Calculated properties

Fr2BaCl4 in I4/mmm; PBE0; theoretical smallest direct gap 6.334 eV
IrHfLiGe in F-43m, +1.5% shear strain between [001] and [110]; HSE06; theoretical smallest direct gap 2.192 eV
K2GaH5 in P4/mmm, on the lattice of K2AlH5; GW (G0W0@HSE06); theoretical smallest direct gap 3.983 eV
TaInO4 in C2/m; DSH; theoretical smallest direct gap 7.096 eV
CsSnGaF6 in P1; PBEsol; theoretical smallest direct gap 4.607 eV
Cd3Be2STe4 in R3m; DSH; theoretical smallest direct gap 1.625 eV
CdHg3SeTe3 in Pmm2, on the lattice of Hg3ZnSeTe3; HSE06; theoretical smallest direct gap 0.295 eV
SnLi2Se3 in Imm2; B3LYP; theoretical smallest direct gap 2.172 eV; shear modulus (Hill average) 13.29 GPa; Young's modulus (Hill average) 34.05 GPa; Poisson's ratio (Hill average) 0.282; longitudinal speed of sound in a polycrystal 3.381 km/s; transverse speed of sound in a polycrystal 1.864 km/s
B3N2P in C222, at 1.5 GPa; HSE06; theoretical smallest direct gap 2.402 eV
TiHgCu2SSe3 in Cm; PBEsol; theoretical smallest direct gap 0.269 eV
AsSeBr in P21/m; CAM-B3LYP; theoretical smallest direct gap 3.949 eV
Zn2SSe in P-4m2; HSE12; theoretical smallest direct gap 3.037 eV
Ag2SiS2Te in Imm2; SCAN; theoretical smallest direct gap 1.037 eV
alpha-PbO2-type SnO2 in Pbcn, +5.4% shear strain between [010] and [100]; DSH; theoretical smallest direct gap 4.297 eV; vs measured: SnO2 (Pbcn): band gap = 3.74 eV (film, optical transmission)
ZnS in R3m, +1.5% biaxial strain in the (0001) plane; DD-r²SCANH; theoretical smallest direct gap 3.738 eV; vs measured: unstrained ZnS (zinc blende, F-43m): band gap = 3.68 eV (direct, bulk)
Sn2ZnC3N6 in C2/m, at 16 GPa; HSE06; theoretical smallest direct gap 1.530 eV